Task: estimate the DFT (r2SCAN) result for TaIr2 [Cmcm, No. 63].
Answer: mass per unit volume 20.35 g/cc, average nearest-neighbour interatomic distance 2.714 Å, unit-cell edge length a 3.872 Å, lattice parameter c 3.945 Å and average distance from the Ir site to its 12 nearest neighbors 2.786 Å

Task: estimate the HSE06+D3 result for AlGaSe2 [Cm].
Answer: mass per unit volume 4.181 g/cc, average nearest-neighbour interatomic distance 2.436 Å, unit-cell edge length a 6.519 Å, cell length b 11.29 Å, lattice parameter c 8.529 Å and conventional-cell β 104.8 °

Q: What does hybrid DFT (HSE06) give for SrTlO6Br [P312, No. 149] (remark: doubtful: two programs disagree under PBEsol)?
A: The mass per unit volume is 5.942 g/cc, the average nearest-neighbour interatomic distance is 1.917 Å and the average distance from the Br site to its 6 nearest neighbors is 1.782 Å.

Q: What does DFT (PBEsol) give for Pd2Zn [Pnma, No. 62]?
A: The mass per unit volume is 10.94 g/cc, the average nearest-neighbour interatomic distance is 2.564 Å, the unit-cell edge length a is 5.306 Å, the cell length b is 4.121 Å, the lattice parameter c is 7.723 Å and the average distance from the Zn site to its 12 nearest neighbors is 2.744 Å.
When it is measured, a = 5.35, b = 4.14, c = 7.65 Å (on the paper's own axes).

Q: What does DFT (r2SCAN) give for Ta2Nb3Hg [Cmmm, No. 65]?
A: The mass per unit volume is 12.77 g/cc, the average nearest-neighbour interatomic distance is 2.822 Å, the unit-cell edge length a is 4.670 Å, the cell length b is 13.58 Å, the lattice parameter c is 3.450 Å and the average distance from the Hg site to its 14 nearest neighbors is 3.078 Å.

Q: What does DFT (r2SCAN) give for Ti3NiTe6 [R-3, No. 148]?
A: The mass per unit volume is 6.629 g/cc, the average nearest-neighbour interatomic distance is 2.711 Å, the unit-cell edge length a is 6.629 Å, the lattice parameter c is 19.11 Å and the average distance from the Ni site to its 6 nearest neighbors is 2.685 Å.

Task: estimate the DFT (r2SCAN) result for NbCuAl [Imma, No. 74].
Answer: mass per unit volume 7.001 g/cc, average nearest-neighbour interatomic distance 2.609 Å, unit-cell edge length a 4.924 Å, cell length b 5.082 Å, lattice parameter c 6.956 Å and average distance from the Nb site to its 16 nearest neighbors 2.949 Å

Q: What does DFT (r2SCAN) give for Y2Si2O7 [Fd-3m, No. 227]?
A: The mass per unit volume is 5.166 g/cc, the average nearest-neighbour interatomic distance is 1.896 Å, the unit-cell edge length a is 9.618 Å and the average distance from the Y site to its 2 nearest neighbors is 2.082 Å.
Experimentally, Y2Si2O7 (phase not stated) has a density of 4.06 g/cm³.

Task: estimate the DFT (r2SCAN) result for Sc2Pt2Al [Immm, No. 71].
Answer: mass per unit volume 9.245 g/cc, average nearest-neighbour interatomic distance 2.637 Å, unit-cell edge length a 4.224 Å, cell length b 5.494 Å, lattice parameter c 7.848 Å and average distance from the Pt site to its 10 nearest neighbors 2.787 Å

Task: estimate the DFT (PBEsol) result for Fe3Cu [Fm-3m, No. 225].
Answer: mass per unit volume 8.513 g/cc, average nearest-neighbour interatomic distance 2.446 Å, unit-cell edge length a 5.649 Å and average distance from the Fe site to its 12 nearest neighbors 2.572 Å

Task: estimate the DFT (r2SCAN) result for CsZn4Bi3 [P4/mmm, No. 123].
Answer: mass per unit volume 7.100 g/cc, average nearest-neighbour interatomic distance 2.938 Å, unit-cell edge length a 4.560 Å, lattice parameter c 11.49 Å and average distance from the Zn site to its 9 nearest neighbors 3.086 Å

Task: estimate the hybrid DFT (HSE06) result for HfTiFe3Sb2 [Cm, No. 8] (Cm order).
Answer: mass per unit volume 10.02 g/cc, average nearest-neighbour interatomic distance 2.540 Å, unit-cell edge length a 7.298 Å, cell length b 12.64 Å, lattice parameter c 7.285 Å and conventional-cell β 109.4 °

Task: estimate the r²SCAN+D3(BJ) result for SnP [Cmc21, No. 36].
Answer: mass per unit volume 4.718 g/cc, average nearest-neighbour interatomic distance 2.538 Å, unit-cell edge length a 3.905 Å, cell length b 23.51 Å, lattice parameter c 13.77 Å and average distance from the Sn site to its 4 nearest neighbors 2.618 Å
In the lab, SnP (hexagonal) shows a density of 4.98 g/cm³ (298 K).

Q: What does DFT (r2SCAN) give for TaTiCu [P4/nmm, No. 129]?
A: The mass per unit volume is 10.40 g/cc, the average nearest-neighbour interatomic distance is 2.714 Å, the unit-cell edge length a is 2.828 Å, the lattice parameter c is 11.68 Å and the average distance from the Ta site to its 13 nearest neighbors is 2.940 Å.

Q: What does DFT (PBEsol) give for AuAg [P4/nmm, No. 129]?
A: The mass per unit volume is 14.93 g/cc, the average nearest-neighbour interatomic distance is 2.811 Å, the unit-cell edge length a is 3.394 Å, the lattice parameter c is 5.885 Å and the closest interatomic contact involving gold is 2.811 Å.

Task: estimate the DFT (r2SCAN) result for FrK2AgAu2P2 [C2/m, No. 12].
Answer: mass per unit volume 6.335 g/cc, average nearest-neighbour interatomic distance 2.831 Å, unit-cell edge length a 10.47 Å, cell length b 6.325 Å, lattice parameter c 7.609 Å and conventional-cell β 115.9 °

Task: estimate the DFT (r2SCAN) result for rock-salt CdTe [Fm-3m, No. 225] (+1.6% uniaxial strain along [001]).
Answer: mass per unit volume 7.023 g/cc, average nearest-neighbour interatomic distance 3.030 Å, minimum distance from Te to its nearest neighbors 3.030 Å, longest Te bond length in the first coordination shell 3.091 Å and mean lateral strain ε_lat -0.408 %
Experimentally, unstrained CdTe (cubic, F-43m) has a density of 5.86 g/cm³.

Q: What does DFT (r2SCAN) give for Cu2GeS3 [Cm, No. 8] (Imm2 order)?
A: The mass per unit volume is 4.477 g/cc and the average nearest-neighbour interatomic distance is 2.246 Å.
Measurements on Cu2GeS3 (low-temperature) find a density of 4.46 g/cm³.

Q: What does DFT (r2SCAN) give for Ru4Mo3 [I4/mmm, No. 139]?
A: The mass per unit volume is 11.03 g/cc, the average nearest-neighbour interatomic distance is 2.587 Å, the unit-cell edge length a is 3.150 Å, the lattice parameter c is 21.01 Å and the average distance from the Ru site to its 8 nearest neighbors is 2.713 Å.

Q: What does hybrid DFT (HSE06) give for Ti3Pt2NiSi3 [Cm]?
A: The mass per unit volume is 7.898 g/cc, the average nearest-neighbour interatomic distance is 2.444 Å, the unit-cell edge length a is 7.038 Å, the cell length b is 12.19 Å, the lattice parameter c is 7.040 Å and the conventional-cell β is 109.5 °.

Task: estimate the DFT (PBEsol) result for HgPbSe [P4/nmm, No. 129].
Answer: mass per unit volume 9.811 g/cc, average nearest-neighbour interatomic distance 2.928 Å, unit-cell edge length a 4.278 Å and average distance from the Pb site to its 6 nearest neighbors 3.036 Å

Q: What does DFT (r2SCAN) give for ZrFeSi [P4/nmm, No. 129]?
A: The mass per unit volume is 6.338 g/cc, the average nearest-neighbour interatomic distance is 2.445 Å, the unit-cell edge length a is 3.850 Å, the lattice parameter c is 6.191 Å and the average distance from the Zr site to its 10 nearest neighbors is 2.825 Å.

Task: estimate the DFT (r2SCAN) result for Ti3Ni3Ge2Si [Imm2, No. 44].
Answer: mass per unit volume 6.235 g/cc, average nearest-neighbour interatomic distance 2.398 Å, unit-cell edge length a 3.955 Å, cell length b 11.87 Å, lattice parameter c 5.595 Å and average distance from the Ni site to its 8 nearest neighbors 2.423 Å

Task: estimate the DFT (PBEsol) result for YAgCuPb [F-43m, No. 216].
Answer: mass per unit volume 9.643 g/cc, average nearest-neighbour interatomic distance 2.968 Å, unit-cell edge length a 6.854 Å and average distance from the Pb site to its 8 nearest neighbors 2.968 Å